First-principles data

Na2HfAs2 (P-3m1) / GGA-PBEsol / N(E) within ~0.2 eV of EF: 0.127 states/eV per atom
SrB2O4 (Cccm) / GGA-PBEsol / ε(0): 8.0
Pb2SbAsO4I2 (Amm2) / vdW-DF3-opt1 / cell volume per atom: 21.0 Å^3/atom
Ta2Nb3CN4 (P3m1) / LDA / cell volume per atom: 10.6 Å^3/atom
MgHfZn (P4/nmm) / MACE-MPA-0 (machine-learned potential) (remark: doubtful: it relaxed to a cell whose proportions differ from the given one's by over 8%) / VRH shear modulus G: 35.71 GPa / polycrystalline Young's modulus (Hill): 91.33 GPa / elastic constant C11: 118.0 GPa / elastic constant C12: 34.96 GPa / elastic constant C13: 57.94 GPa / elastic constant C33: 83.11 GPa
Ba2LaNbO6 (C2/m), -1% uniaxial strain along [100] / PET-MAD-S 1.6 (machine-learned potential) / cell volume per atom: 16.1 Å^3/atom [measured: unstrained Ba2LaNbO6 (C2/m): volume 15.61 Å³/atom (300 K, diffraction)]
ordered HfCl2I1.5Br0.5 (P1) / GAM (remark: doubtful) / hole conductivity effective mass (directional harmonic mean): 2.078 m0
WMo2 (P-1), under biaxial strain of +3% in the (010) plane / r²SCAN / cell volume per atom: 16.3 Å^3/atom
Ta6As5P (P-62m) / SCAN / N(E) within ~0.4 eV of EF: 0.168 states/eV per atom
In2Al2PAs3 (P3m1) / GGA-PBEsol / calculated smallest direct gap: 0.738 eV
ordered MgZn0.5Cd0.5PtO4 (Imm2), uniaxial strain ∥ [010]: +1%, transverse dimensions constant / r²SCAN / E(ε) − E(0): 1.153 meV/atom / longitudinal stress in uniaxial tension (+) or compression (−): 3.166 GPa
Sr2LaAgF8 (I4/mmm) / HSE06+BSE (remark: doubtful) / ground-state direct-exciton binding energy: 2.370 eV / BSE refractive index at 589 nm: 1.565
SrLaAu2P2 (P-3m1), uniaxially strained by -1.2% along [11-20] / HSE12s / N(E) within ~0.2 eV of EF: 0.310 states/eV per atom / E(ε) − E(0): 1.525 meV/atom / longitudinal stress in uniaxial tension (+) or compression (−): -1.727 GPa
Cu3Ag (P-6m2) / RPA@r2SCAN / E_form: 0.08 eV atom⁻¹
Y4N2O3 (C2/m) / MACE-MPA-0 (machine-learned potential) (remark: without LO-TO splitting) / maximum zone-center phonon frequency (no LO-TO splitting): 662 cm^-1
Ca2SbBr (R-3m) / GGA-PBEsol / B0: 28 GPa
scheelite-type SrMoO4 / DD-RSH-CAM / calculated band gap Eg: 7.07 eV
Ag3BiS4 (C2/m) / MACE-MPA-0 (machine-learned potential) (remark: doubtful: the cell is unstable against strain in DFT) / VRH shear modulus G: 14.65 GPa / polycrystalline Young's modulus (Hill): 40.24 GPa / Hill-averaged Poisson ratio: 0.373 / longitudinal wave velocity of the polycrystalline aggregate: 3.354 km/s / polycrystalline transverse sound velocity: 1.508 km/s / Debye temperature from elastic constants: 182.7 K
In3Ga2P4As (Imm2), -1.5% biaxial strain in the (001) plane, other dimensions held / r²SCAN / E(ε) − E(0): 5.600 meV/atom / mean in-plane normal stress in the tension-positive convention: -2.581 GPa
ordered MgS0.25Se0.5Te0.25 (P-4m2) / PET-OMat-S (machine-learned potential) / elastic constant C44: 20.47 GPa / Hill-averaged Poisson ratio: 0.339 / longitudinal wave velocity of the polycrystalline aggregate: 4.547 km/s / polycrystalline transverse sound velocity: 2.245 km/s / Debye temperature from elastic constants: 248.2 K
BeZn3O4 (I-42m) / HISS / calculated smallest direct gap: 4.355 eV
SrZnO2 (R-3m), +2.4% biaxial strain in the (0001) plane / HSE / calculated smallest direct gap: 4.372 eV / E(ε) − E(0): 5.763 meV/atom / mean in-plane normal stress in the tension-positive convention: 2.095 GPa [measured: SrZnO2 (Pnma): band gap 3.95 eV (nanostructure, optical absorption edge)]
Zr4Cu3In (P4/mmm) / BEEF-vdW / cell volume per atom: 18.8 Å^3/atom
marcasite FeTe2 (Pnnm), under 1.5 GPa / LDA / cell volume per atom: 19.5 Å^3/atom [measured: FeTe2 (Pnnm) at ambient pressure: volume 21.44 Å³/atom (diffraction)]
Ir4CuPd5 (P2/m) / PET-MAD-S 1.6 (machine-learned potential) / E_form: 0.00 eV atom⁻¹
Ca2PtSe (P4/mmm) / r²SCAN / lowest ω_opt(Γ) (< 0 if imaginary): 46.15 cm^-1 / orientation-averaged phonon thermal conductivity at room temperature: 5.075 W m⁻¹ K⁻¹ / lattice thermal conductivity perpendicular to the c axis at room temperature: 5.319 W m⁻¹ K⁻¹ / κL along the c axis at room temperature: 4.587 W m⁻¹ K⁻¹ / κl,avg (300 K, no isotope scattering): 5.198 W m⁻¹ K⁻¹
PbCdSn2Te3Se (Pmmm) / r²SCAN (remark: doubtful: the cell and its end members may not have kept one structure) / E_mix (ref. PbCdSn2Se4 and PbCdSn2Te4, both Pmmm): 14.16 meV/atom
Ta3Mo3Pt2 (R32) / SG4 (remark: doubtful) / E_mix (ref. Mo3Pt and Ta3Pt, both Pm-3n): -45.73 meV/atom
LiTiPdAl (F-43m) / BEEF-vdW / hole conductivity effective mass (directional harmonic mean): 1.160 m0 / VRH shear modulus G: 66.95 GPa / polycrystalline Young's modulus (Hill): 167.6 GPa / elastic constant C11: 158.9 GPa / elastic constant C12: 89.06 GPa
V6IrGe (Pm-3) / HSE (remark: without LO-TO splitting) / maximum zone-center phonon frequency (no LO-TO splitting): 335 cm^-1
MgY2ZrN4 (I-42m) / r²SCAN (remark: without LO-TO splitting) / maximum zone-center phonon frequency (no LO-TO splitting): 676 cm^-1
Cd7S4Se3 (Imm2) / HSE / calculated band gap Eg: 1.76 eV